First-principles data

Crystal  Symmetry  Theory  Mean atomic volume [Å^3/atom]  measured
Ni₂P (nickel phosphide)  Fm-3m  OFR2  11.7  Ni2P (P-62m): volume = 11.17 Å³/atom (diffraction)
PbMgSnTe3  Imm2  AM05  31.0  -